AFQMC on the volume (with the RPA's size correction and r²SCAN+rVV10's curve) gives cubic sodium tetrathioantimonate an AFQMC equilibrium volume of 22.63 Å3/atom and a bulk modulus from auxiliary-field quantum Monte Carlo of 27 GPa. In experiments on Na3SbS4 (P-421c), the volume is 23.39 Å³/atom (diffraction).